{"formula": "Rh₄Ga₁₃", "sg": "C2/m", "xc": "r2SCAN meta-GGA", "volume [Å3/atom]": 15.8}
{"formula": "Pt₂AlTe₆", "sg": "P-31m", "xc": "r2SCAN+D4", "volume [Å3/atom]": 26.6}
{"formula": "Pb₇Ga₁₆SnTe₁₆Se₁₆", "sg": "C2", "xc": "HSEsol", "volume [Å3/atom]": 28.8}
{"formula": "K₂ZrGe₂O₇", "sg": "C2/c", "measured": "volume 14.42 Å³/atom (diffraction)", "xc": "r2SCAN meta-GGA", "volume [Å3/atom]": 14.5}
{"formula": "BaCaCl₄", "sg": "P2/c", "xc": "r2SCAN+rVV10", "volume [Å3/atom]": 29.8}
{"formula": "ZnIn₂SeS₃", "sg": "P1", "xc": "r2SCAN+rVV10", "volume [Å3/atom]": 24.4}
{"formula": "LaBi₇In₈O₂₄", "sg": "P1", "xc": "r2SCANh", "volume [Å3/atom]": 14.0}
{"formula": "magnesium metaborate (MgB₂O₄)", "sg": "Pbcn", "xc": "r2SCAN meta-GGA", "volume [Å3/atom]": 9.7}
{"formula": "Bi₈Te₉", "sg": "R-3m", "measured": "volume 34.02 Å³/atom (diffraction)", "xc": "r2SCAN+rVV10", "volume [Å3/atom]": 35.0}
{"formula": "TcAlSi", "sg": "I4mm", "xc": "r2SCAN meta-GGA", "volume [Å3/atom]": 13.3}
{"formula": "In₃₁VTe₁₆S₃₂", "sg": "Cm", "xc": "r2SCAN+rVV10", "volume [Å3/atom]": 30.8}
{"formula": "Sr3MgZr4(AsO4)8", "sg": "Cm", "xc": "DFT (PBEsol)", "volume [Å3/atom]": 14.5}
{"formula": "BaLaAlO₄", "sg": "P2₁2₁2₁", "xc": "r2SCAN+rVV10", "volume [Å3/atom]": 14.8}
{"formula": "In₄Zr₁₆CN₁₂", "sg": "P6₃mc", "case": "no spin", "xc": "r2SCAN meta-GGA", "volume [Å3/atom]": 14.5}
{"formula": "CdI2-type manganese diiodide", "xc": "optB86b-vdW", "volume [Å3/atom]": 32.8}
{"formula": "CsAuGeSe₃", "sg": "C2/m", "xc": "r2SCAN+rVV10", "volume [Å3/atom]": 31.8}
{"formula": "AuInSe2", "sg": "I-42m", "xc": "r2SCAN+rVV10", "volume [Å3/atom]": 27.7}
{"formula": "Ca₂₃ZnTi₄O₃₂", "sg": "Cmmm", "xc": "PBE0", "volume [Å3/atom]": 13.8}
{"formula": "Mg2HgZnS4", "sg": "I-4", "xc": "r2SCAN meta-GGA", "volume [Å3/atom]": 22.5}
{"formula": "Sr2Hf3O8", "sg": "C2/m", "xc": "HSE06 hybrid DFT", "volume [Å3/atom]": 15.2}
{"formula": "YCoSc6Br12", "sg": "R-3", "xc": "r2SCAN+rVV10", "volume [Å3/atom]": 26.7}
{"formula": "HfPt₂Cu", "sg": "Pmmn", "xc": "r2SCAN meta-GGA", "volume [Å3/atom]": 15.5}
{"formula": "rocksalt indium(III) nitride", "sg": "Fm-3m", "measured": "InN (P63mc): volume 15.39 Å³/atom (diffraction)", "xc": "HSE06 hybrid DFT", "volume [Å3/atom]": 12.5}
{"formula": "YRh36Sn23", "sg": "R3", "xc": "r2SCAN meta-GGA", "volume [Å3/atom]": 17.9}